{"compound": "C2 K2 Pd1", "space_group": "P-3m1, no. 164", "method": "PBE", "a-axis lattice constant [angstrom]": 5.166, "unit-cell edge length c [angstrom]": 5.285, "density ρ [g cm⁻³]": 2.837, "mean distance to the closest neighbouring atom [angstrom]": 2.122, "shortest nearest-neighbor distance [angstrom]": 1.272, "observed": "a = 5.106 Å (298 K, neutron powder diffraction)"}
{"compound": "Ge1 Mn1 P2 Se6", "system": "neutral selenium-on-phosphorus antisite defect (Se_P) in a sheet, 30-atom supercell", "method": "HSE06", "remark": "doubtful", "IP [eV]": 5.70}
{"compound": "hcp rhenium", "method": "r2SCAN", "D(E) averaged from about 0.4 eV below to about 0.4 eV above EF [states/eV per atom]": 0.784}
{"compound": "KLaHf2O6", "space_group": "I-42m", "system": "(100) surface, 11.4 Å film", "method": "HSE06", "calculated minimum direct band gap [eV]": 5.272}
{"compound": "L10 NiCu", "system": "(110) surface, film 14.2 angstroms in thickness", "method": "PBE", "work function φ [eV]": 4.82}
{"compound": "Hf1 O6 Pb2 Ti1", "space_group": "I4mm, no. 107", "system": "bismuth at the lead position (Bi_Pb), 12.5% Bi doping", "method": "r2SCAN", "remark": "doubtful: the moment doesn't fit the electron count, so bands are partly filled on this k-mesh", "cell spin magnetic moment [Bohr magnetons]": 0.704, "largest on-site spin moment [Bohr magnetons]": 0.223}
{"compound": "C2 Ge1 Ti1", "space_group": "P63mc, no. 186", "system": "indium at the germanium position (In_Ge), 1 of 8 replaced", "method": "PBE+rVV10L", "calculated largest Eg near the Fermi energy [eV]": 0.701, "calculated energy gap between occupied and unoccupied states [eV]": 0.000}
{"compound": "ZrN (zirconium(III) nitride)", "system": "thin (10-10)-oriented layer, thickness ≈ 11 Å, As substituted for the outermost N", "method": "r2SCAN", "work function φ [eV]": 4.91}